Simulation summary

formula & symmetry & system & theory & remark & result & experimental value \\
\hline
CdHgZn3S5 & R3m & - & GGA-PBEsol & - & lowest optical phonon at the zone centre (negative if imaginary) 24.83 cm⁻¹ & - \\
MgCdZnO₃ & P3m1 & Cu incorporated on the Zn sublattice (CuZn) (site 1 of 2), 25% Cu & GGA-PBEsol & - & lattice constant a 3.333 Å; lattice constant c 16.44 Å; mean distance from the doped site to its 4 nearest neighbours 1.979 Å; change in volume per atom -0.465 % & - \\
Ti2NbN3 & I4/mmm & (001) surface, 12.8 Å film & GGA-PBEsol & - & mean distance to the nearest neighbour 2.069 Å; distance between the film's outermost nuclei 10.81 Å; shortest distance between two atoms 1.990 Å & - \\
GaSe & P-6m2 & sheet, 1 layer & HSE06@PBE & - & calculated band gap 2.85 eV & GaSe (monolayer, P-6m2): band gap 3.5 eV (monolayer, film, scanning tunnelling spectroscopy) \\
Al6P2AsSb3 & Pmm2 & neutral P vacancy (site 2 of 2), 48-atom cell & GGA-PBEsol & - & mean outward shift of the defect site's first shell of neighbours -0.225 Å; largest shift of a host atom 0.382 Å & - \\
In₃GaAs₂P₂ & Amm2 & - & r²SCAN & - & shear modulus (Hill average) 34.86 GPa; Young's modulus (Hill average) 88.86 GPa; Poisson's ratio (Hill average) 0.275; Vickers hardness (empirical estimate) 5.264 GPa; longitudinal speed of sound in a polycrystal 4.705 km/s; transverse speed of sound in a polycrystal 2.623 km/s & - \\
Mo & - & (110)-cut slab, about 9 Å thick, with Fe for the outermost Mo & GGA-PBE & - & density of states within about 0.2 eV of the Fermi level 1.047 states/eV per atom; spin polarisation near the Fermi level -19.60 %; largest spin moment on one atom 2.559 μB & - \\
HfSn₂SSe₅ & Cm & nanosheet, 2 layers & rev-vdW-DF2 & doubtful & ionization energy 6.07 eV & - \\
Cs₂TiBrI₄Cl & Cm & - & PET-MAD-S 1.6+D3(BJ) (machine-learned potential) & - & highest zone-centre vibration of the computed cell 328.2 cm⁻¹; energy of mixing from Cs2TiBrI5 and Cs2TiBrCl5 in the I4mm structure 4.884 meV/atom & - \\
Na₆AgAuO₂ & Fm-3m & - & GGA-PBE & - & mean electron mass 0.21 m_e & - \\
CoAg & P-6m2 & - & GGA-PBE & - & volume 14.6 Å³/atom & - \\
BaPd₂PSb & Cm & - & GGA-PBEsol & - & density of states within about 0.4 eV of the Fermi level 0.435 states/eV per atom & - \\